fluorite EuF2 was studied in rev-vdW-DF2, where its computed E_gap equals 0.00 eV.
Mo1 O7 Te1 Zn2 [P2_1] was studied in HSE06, corrected for spin-orbit coupling, where its computed E_gap equals 4.87 eV.
Within r2SCAN0, matlockite-type BaClF is found to have a computed E_gap of 7.88 eV.
Within HSE06, beta-NaFeO2-type LiGaSe2 is found to have a computed E_gap of 3.19 eV. When it is measured, the band gap is 3.3 eV (powder, diffuse reflectance).
Within G0W0 from r2SCAN, plus r2SCAN's shift by spin-orbit coupling, Bi1 S2 Tl1 [R-3m] (on the r2SCAN+rVV10 structure) is found to have a computed E_gap of 0.40 eV. In the lab, it shows a band gap of 0.4 eV.
scheelite-type BaWO4 (on the r2SCAN structure) was studied in HSE06 with spin-orbit coupling, where its computed E_gap equals 6.29 eV.
Within B3LYP, cubic RbMnF3 is found to have a computed E_gap of 5.55 eV.
Cd1 Eu1 Ge1 Se4 [Ama2] was studied in PBE+D3, where its computed E_gap equals 0.12 eV. As measured, it has a band gap of 2.25 eV (orthorhombic).
Within PBE0, apatite Ca5(PO4)3F is found to have a computed E_gap of 8.19 eV.
half-Heusler ZrNiSn was studied in PBE+D3, where its computed E_gap equals 0.53 eV. Experiment gives it a band gap of 0.45 eV (half-Heusler, single crystal, optical reflectivity with Kramers-Kronig analysis).
zinc-blende GaSb was studied in PBE0, where its computed E_gap equals 1.34 eV. Experiment gives GaSb (F-43m) a band gap of 0.7 eV (sphalerite).
rutile SnO2 [P4_2/mnm] was studied in r2SCANh, where its computed E_gap equals 2.79 eV. When it is measured, the band gap is 3.7 eV (rutile).
B6 Sr1 [Pm-3m] was studied in r2SCANh, where its computed E_gap equals 0.45 eV. When it is measured, the band gap is 1.0 eV (cubic hexaboride (CaB6 type), 20 K, ARPES).
B1 Bi3 O9 Te1 [P6_3] (on the r2SCAN structure) was studied in HLE17, where its computed E_gap equals 3.25 eV.
Within B3LYP, ferroelectric LiTaO3 [R3c] is found to have a computed E_gap of 5.62 eV. In the lab, it shows a band gap of 4.71 eV (UV absorption edge).
Within HSE06, K2Hg(CN)4 [Fd-3m] is found to have a computed E_gap of 7.47 eV.